{"formula": "LiOCN", "sg": "R3m", "xc": "HSE06", "theoretical smallest valence-to-conduction band separation at the same k-point [eV]": 6.50, "calculated density [g cm⁻³]": 1.84, "energy above the convex hull of competing phases [meV atom⁻¹]": 144}
{"formula": "KSc2InSe4", "sg": "P-6m2", "xc": "r2SCAN+rVV10", "volume per atom [A^3/atom]": 25.3}
{"formula": "K2Na2O(O2)", "sg": "P-6m2", "xc": "HSE06", "formation enthalpy [eV/atom]": -1.03}
{"formula": "Rb2TlPBr6", "sg": "Fm-3m", "xc": "r2SCAN", "formation enthalpy [eV/atom]": -1.10}
{"formula": "MnTiF6", "sg": "Fm-3m", "xc": "r2SCAN", "formation enthalpy [eV/atom]": -3.41}
{"formula": "ThPdPt2", "sg": "Cmcm", "xc": "r2SCAN", "volume per atom [A^3/atom]": 18.7}
{"formula": "Ag3SbS3", "sg": "P6_3", "xc": "r2SCAN+rVV10", "calculated density [g cm⁻³]": 5.46, "energy above the convex hull of competing phases [meV atom⁻¹]": 135, "E_coh [eV/atom]": 3.15, "observed": "Ag3SbS3 (pyrargyrite, R3c): density = 5.8 g/cm³ (specific gravity)"}
{"formula": "Ba2MnTcO6", "sg": "P6_3/mmc", "xc": "r2SCAN+U", "largest atom-resolved magnetic moment [μ_B]": 2.53, "μ0M [T]": 0.00}
{"formula": "TlVHBr2", "sg": "Cmcm", "xc": "r2SCAN+U+rVV10", "largest atom-resolved magnetic moment [μ_B]": 1.89, "μ0M [T]": 0.00, "FM stabilisation energy against the most favourable competing order [meV per magnetic atom]": -182}
{"formula": "KNiFeF6", "sg": "P4_2/mmc", "xc": "r2SCAN", "total magnetic moment per atom [μB/atom]": 0.00}
{"formula": "K2Te3", "sg": "Cmc2_1", "xc": "r2SCAN+rVV10", "calculated density [g cm⁻³]": 4.15, "energy above the convex hull of competing phases [meV atom⁻¹]": 12, "E_coh [eV/atom]": 2.72}
{"formula": "Ca2PtCu", "sg": "Amm2", "xc": "r2SCAN", "total magnetic moment per atom [μB/atom]": 0.00}
{"formula": "CrN2", "sg": "Fd-3m", "xc": "r2SCAN", "formation enthalpy [eV/atom]": 0.17}
{"formula": "K2LiInSb2", "sg": "Ibam", "xc": "HSE06", "theoretical band gap [eV]": 0.98}
{"formula": "LiGa2Br6Cl", "sg": "P2_1", "xc": "r2SCAN+rVV10", "formation enthalpy [eV/atom]": -1.12}
{"formula": "CsY(SO4)2", "sg": "P-3", "xc": "HSE06", "total magnetic moment per atom [μB/atom]": 0.00}
{"formula": "CsTaN2", "sg": "I-42d", "xc": "HSE06", "theoretical band gap [eV]": 3.24, "observed": "CsTaN2 (Fd-3m): band gap = 2.2 eV (powder, diffuse reflectance)"}
{"formula": "NiZrF6", "sg": "R-3", "xc": "r2SCAN", "calculated density [g cm⁻³]": 3.84, "energy above the convex hull of competing phases [meV atom⁻¹]": 21, "E_coh [eV/atom]": 5.31}
{"formula": "tetragonal Mn2PtGa", "sg": "I-4m2", "xc": "PBE", "calculated density [g cm⁻³]": 11.18, "energy above the convex hull of competing phases [meV atom⁻¹]": 11, "E_coh [eV/atom]": 4.32, "density of states at the Fermi level [per eV per atom]": 0.47}
{"formula": "TiTaSb", "sg": "I4/mmm", "xc": "PBE", "total magnetic moment per atom [μB/atom]": 0.00}
{"formula": "Li2WO4", "sg": "Fd-3m", "xc": "G0W0@r2SCAN, before the exciton", "theoretical G₀W₀ quasiparticle gap (excitonic effects neglected) [eV]": 7.59}
{"formula": "Lu2Rh3Sn", "sg": "P6_3/mmc", "xc": "r2SCAN", "volume per atom [A^3/atom]": 18.3}
{"formula": "MgZr2OsCu2", "sg": "P-3m1", "xc": "r2SCAN", "total magnetic moment per atom [μB/atom]": 0.00}
{"formula": "KFeF3", "sg": "Cmmm", "xc": "a test of r2SCAN+U's magnetic order (no splitting calculated)", "HSE06 mean altermagnetic band splitting [eV]": 0.000}